DFT results

| crystal | symmetry | system | measured | method | remark | result |
|---|---|---|---|---|---|---|
| NaLiV2O6 | C2/c | (001) surface, 5.4 Å film | - | GGA-PBEsol | - | average distance from each atom to its closest neighbor 1.783 Å; vertical distance between the film's topmost and bottommost nuclei 5.239 Å; smallest interatomic separation 1.633 Å |
| ordered W0.5Mo0.5 | Cmmm | - | - | CHGNet 0.3.0 (machine-learned potential) | - | atomic volume 16.1 A^3/atom |
| FeSi-type rhodium germanide | - | Sn-for-Ge substitution, 1 in every 16 substituted | - | r²SCAN | - | electronic DOS in a window of about ±0.4 eV centered on the Fermi energy 0.275 states/eV per atom |
| iron monoantimonide | P63/mmc | (10-10) facet, 6.8 Å thick | - | GGA-PBE | - | work function Φ 4.44 eV |
| PZT 50/50 | Amm2 | (010) facet, 8.0 Å thick | - | LDA | - | E_vac − E_VBM 5.29 eV |
| Ti2ZrHfO8 | Imm2 | - | - | PBE0 | doubtful: it includes the strain energy of another functional's geometry | ΔE_mix vs. I41md ZrTiO4 and I41md HfTiO4 0.424 meV/atom |
| ordered Cd0.75Hg0.25Se | Pc | - | - | GGA-PBEsol | - | formation energy -0.46 eV/atom |
| barium metaplumbate | Imma | N-for-O substitution (4-fold site), dopant: N, 8.33% | - | GGA-PBE | - | cell parameter a 6.167 Å; cell length b 8.702 Å; unit-cell parameter c 6.248 Å; average distance from the dopant site to its 2 nearest neighbors 2.255 Å; per-atom volume change ΔV/V_0 1.324 % |
| Al2NiCo | I4/mmm | (100) facet, 10.1 Å thick | - | PET-OMat-S (machine-learned potential) | - | γ_surf 1.75 J/m² |
| TiWO4 | Pmma | (100) facet, 5.9 Å thick | - | SevenNet-l3i5 (machine-learned potential) | - | γ_surf 0.63 J/m² |
| cobalt distannide | I4/mcm | (101) facet, 6.1 Å thick | - | GGA-PBEsol | - | electronic DOS in a window of about ±0.2 eV centered on the Fermi energy 0.719 states/eV per atom |
| Ga3ScC3 | P-6m2 | (11-20) facet, 6.9 Å thick | - | r²SCAN+D3(BJ) | doubtful: it includes the strain energy of another functional's geometry | γ_surf 0.34 J/m² |
| ordered InSe0.75S0.25 | Cm | two-dimensional structure, 2-layer slab | - | PBE+D3(BJ) | - | average distance from each atom to its closest neighbor 2.615 Å; thickness excluding van der Waals radii 13.70 Å; mean layer spacing 8.273 Å |
| W4Nb | I4/mmm | - | - | r²SCAN | - | atomic volume 16.3 A^3/atom |
| Sn2GeSeTe2 | P3m1 | - | - | HSE06@PBE | - | calculated smallest direct gap 0.541 eV |
| CdI2-type hafnium disulfide | - | two-dimensional structure, 3-layer slab | - | r²SCAN+D3(BJ) | - | average distance from each atom to its closest neighbor 2.535 Å; thickness excluding van der Waals radii 14.63 Å; mean layer spacing 5.881 Å |
| t-hafnium oxide | - | - | HfO2 (P21/c): band gap = 5.9 eV | revPBE | - | calculated energy band gap 4.95 eV |
| Pb3SnSe4 | Pm-3m | - | - | PBE0 | doubtful: it includes the strain energy of another functional's geometry | ΔE_mix vs. Fm-3m PbSe and Fm-3m SnSe 1.775 meV/atom |
| 2H-tantalum diselenide | P63/mmc | neutral missing Se atom, supercell of 24 atoms, under tantalum-rich conditions | - | SevenNet-l3i5 (machine-learned potential) | doubtful: it includes the strain energy of another functional's geometry | E_f 1.22 eV |
| MgSb2 | P21/m | (100) facet, 9.1 Å thick | - | GGA-PBEsol | - | average distance from each atom to its closest neighbor 2.888 Å; vertical distance between the film's topmost and bottommost nuclei 8.230 Å; smallest interatomic separation 2.861 Å |
| Ga5P2AsSb2 | Cm | neutral As on the Sb site (site 1 of 2), 30 atoms per supercell | - | HSE06@PBE | - | calculated largest eigenvalue gap in the neighborhood of the Fermi level 1.243 eV; calculated occupied-unoccupied gap 1.243 eV |
| Be3MgO4 | P3m1 | (11-20) facet, 5.7 Å thick | - | GGA-PBE | - | average distance from each atom to its closest neighbor 1.617 Å; vertical distance between the film's topmost and bottommost nuclei 4.907 Å; smallest interatomic separation 1.531 Å |
| AlGaO3 | - | thin (100)-oriented layer, ~12 Å thick, indexed on the ordered crystal's axes, outermost Al replaced by In | - | HSE06@PBE | - | calculated energy band gap 3.99 eV |
| WGeSi | I4mm | (110) facet, 6.9 Å thick | - | PW91 | - | work function Φ 4.34 eV |
| ordered Ga0.75Al0.25Sb | Cm | - | - | r²SCAN | - | atomic volume 29.0 A^3/atom |
| Ga6Te3Se2S | - | two-dimensional structure | - | GGA-PBE | doubtful | EA 4.02 eV |
| NiMoSi | F-43m | (110) facet, 4.0 Å thick | - | GGA-PBE | - | γ_surf 1.71 J/m² |
| boron arsenide | P3m1 | two-dimensional structure, number of layers: 1 | - | rev-vdW-DF2 | - | E_vac − E_VBM 5.06 eV |
| LiNbO3-type FeInO3 | - | Cd-for-Fe substitution, dopant: Cd, 25% | - | r²SCAN | not the ground state; doubtful: the run may have ended in a false, metastable or unconverged electronic or spin state | electronic DOS in a window of about ±0.4 eV centered on the Fermi energy 0.133 states/eV per atom; spin polarization near E_F -97.28 %; net μ_spin per cell 12 Bohr magnetons |
| Bi2Ca | Cmcm | (001) facet, 6.8 Å thick | - | GGA-PBEsol | - | electronic DOS in a window of about ±0.2 eV centered on the Fermi energy 0.954 states/eV per atom |
| TiZrHf2O8 | Pm | neutral missing O atom (next to 2 Hf and 1 Ti), pure-element reservoirs, 24-atom supercell | - | MACE-MPA-0+D3(BJ) (machine-learned potential) | - | E_f 4.84 eV |
| ordered In0.5Ga0.5P | P3m1 | (11-20) facet, 6.1 Å thick | - | GGA-PBE | - | average distance from each atom to its closest neighbor 2.408 Å; vertical distance between the film's topmost and bottommost nuclei 4.596 Å; smallest interatomic separation 2.327 Å |